Computed values

Calculations on C18H12F4 (No. 2) (uniaxial ε_[010] = +2%, ε⊥ = 0) with DFT-LDA yield a calculated band gap of 1.6 eV.
Calculations on NiCo6Ag intermetallic (No. 123) (at 6 gigapascals) with HSE (remark: doubtful: the cell isn't fully relaxed) yield a volume of 12 Å^3/atom.
Calculations on the copper silver molybdenum telluride CuAg3Mo2Te8 (No. 22) (under biaxial strain of -1% in the (010) plane) with rev-vdW-DF2 yield a volume of 30 Å^3/atom.
With v2-sregTM, we obtain for La5As4Bi (No. 139) an average DOS within approximately ±0.2 eV of the Fermi level of 0.074 states/eV per atom.
With QSGW, we obtain for TiRuAl2 intermetallic (No. 216) a calculated lowest direct bandgap of 0.840 eV.
With MACE-MPA-0 (machine-learned potential), we obtain for MgCd4Se2Te3 (R3m) a lowest zone-center optical phonon frequency (negative if imaginary) of 20.77 1/cm.
With r²SCAN, we obtain for TaP (I41md) (+1% uniaxial strain along [001]) an E_strain of 1.016 meV/atom and a uniaxial tensile stress (negative in compression) of 2.281 GPa.
Calculations on the rubidium thallium zinc arsenide RbTlZn2As2 (No. 164) with PET-OMat-S (machine-learned potential) yield a formation energy per atom of -0.3 eV per atom.
With r²SCAN, we obtain for the niobium cobalt nickel silicide Nb2CoNi2Si4 (No. 156) a calculated band gap of 0.0 eV.
Calculations on Mn2Co2Al7 (C2/m) (+2% biaxial strain in the (001) plane) with GGA-PBEsol yield a volume of 13 Å^3/atom.
In the lab, C16H6F4N2O2 (P21/c) at ambient pressure shows a volume of 10.29 Å³/atom (100 K, diffraction). Calculations on C16H6F4N2O2 (P21/c) (at 6 GPa) with rVV10 yield a volume of 8 Å^3/atom.
Calculations on Sr2Ca2Bi2Se (I4/mmm) (at 2 GPa) with ωB97X yield a calculated band gap of 4.5 eV.